Simulation summary

compound	symmetry	system	functional	remark	result	measured
AlSc₃Ga₄P₈	Fmm2	-	GGA-PBEsol	-	volumetric mass density 3.237 g/cm^3; mean NN distance 2.402 Å; unit cell dimension a 7.853 Å; b 7.854 Å; cell length c 22.91 Å; average bond length from Al to its 4 closest atoms 2.376 Å	-
Ge3C	P3m1	-	DFT-LDA	-	DOS near E_F (about ±0.2 eV) 0.201 states/eV per atom; ⟨v_F⟩ 4.765 10⁵ m/s	-
ordered CaZr₀.₅Ti₀.₅O₃	I4/m	-	r²SCAN+D3(BJ)	doubtful	conduction-band effective mass 1.02 m₀	-
3C-Ag	-	cobalt at a substitutional site (Co_Ag), 1 out of 27	WC	-	spin polarization P close to the Fermi level -27.40 %; total spin moment m_s of the cell 1.314 Bohr magnetons; largest on-site spin moment 1.719 Bohr magnetons	-
Co₈MoNb₃	P4̄m2	-	r²SCAN	-	net magnetic moment μ 1.16 μB per atom	-
(112̄0)-oriented SiC surface	P6₃/mmc	thickness t = 8.6 Å	GGA-PBE	doubtful: it includes the strain energy of another functional's geometry	surface formation energy 2.60 J m-2	SiC (hexagonal, P63mc): mean surface energy = 3 J/m²
(010)-oriented SiO₂ surface	Cc	thickness t = 8.8 Å	DFT-LDA	-	valence band maximum below the vacuum level 6.90 eV	SiO2 (amorphous): ionisation energy = 9.4 eV
hexagonal LiO	P63/mmc	(11-20) surface, 4.7 Å film	HSE06@PBE	-	calculated energy band gap 4.14 eV	bulk LiO (P63/mmc): optical gap = 3.0 eV (powder, 295 K, UV/Vis diffuse reflectance)
hR3-CaSi₂	-	gallium dopant on a silicon site (Ga_Si), -1.2% biaxial strain in the (0001) plane, 1/32 doping	DFT-LDA	-	DOS near E_F (about ±0.4 eV) 0.211 states/eV per atom	-
wurtzite InAs	P63mc	(10-10) surface, 7.4 Å film	PET-OMAD-S (machine-learned potential)	-	surface formation energy 0.46 J m-2	InAs (F-43m): surface energy = 0.43 J/m² (single crystal, (110) face, indentation)
β-Ge3N4	P63/m	-	GGA-PBEsol	-	formation enthalpy -0.19 eV atom⁻¹	Ge3N4 (phase not stated): formation enthalpy = -65.3 kJ/mol, or -0.0967 eV/atom (298 K)
Cu₂LaSi₂	I4/mmm	arsenic dopant on a silicon site (As_Si), 1 out of 10	GGA-PBEsol	-	unit cell dimension a 4.113 Å; cell length c 9.870 Å; average nearest-neighbor distance at the 5-coordinate dopant site 2.510 Å; per-atom volume change ΔV/V_0 0.575 %	-
InSc₂Y₃N₆	Cm	-	GGA-PBE	-	formation enthalpy -1.40 eV atom⁻¹	-
graphite (C)	P6₃/mmc	nanosheet, 1 ML	HSE	doubtful	workfunction 4.30 eV	C (P63/mmc): work function = 4.8 eV (film, 7 layers, Kelvin probe force microscopy in ultra-high vacuum)
CSiO₄	I4₁md	phosphorus dopant on an oxygen site (P_O) (1-fold site), 1 out of 16	DFT-LDA	-	total spin moment m_s of the cell 1 Bohr magnetons; largest on-site spin moment 0.428 Bohr magnetons	-
MoSeTe	P-6m2	-	HSEsol	-	calculated largest E_g near the Fermi energy 0.788 eV; calculated highest occupied to lowest unoccupied eigenvalue gap 0.788 eV	-
TiVSi4	P2/c	-	GGA-PBE	-	unit cell dimension a 4.695 Å; b 8.450 Å; cell length c 4.697 Å; volumetric mass density 4.344 g/cm^3; mean NN distance 2.489 Å; cell angle beta (conventional cell) 120.0 °	-
(110)-oriented Au surface	Im3̄m	thickness t = 7.0 Å	PW91	-	DOS near E_F (about ±0.2 eV) 0.311 states/eV per atom	-
CaHfNi2C2	P-4m2	neutral Hf vacancy, 24-atom cell	DFT-LDA	-	average outward breathing displacement of the defect's nearest neighbours 0.023 Å; largest atomic shift in the host crystal 0.118 Å	-
(0001)-oriented Ni₃Co surface	P6₃/mmc	thickness t = 4.0 Å	MACE-MPA-0 (machine-learned potential)	-	surface formation energy 1.87 J m-2	-
Pd₃W₃Si₂Ge	P6̄	-	PET-OMat-S (machine-learned potential)	-	formation enthalpy -0.07 eV atom⁻¹	-
Al	Fm-3m	-	r²SCAN	-	B_0 92 GPa	bulk modulus = 75 GPa (adiabatic)
AlNbO4	Pbcn	(010) surface, 16.9 Å film	r²SCAN	-	surface formation energy 1.26 J m-2	-
(100)-oriented PbFBr surface	P4/nmm	thickness t = 4.1 Å	PET-MAD-S 1.6 (machine-learned potential)	-	surface formation energy 0.21 J m-2	-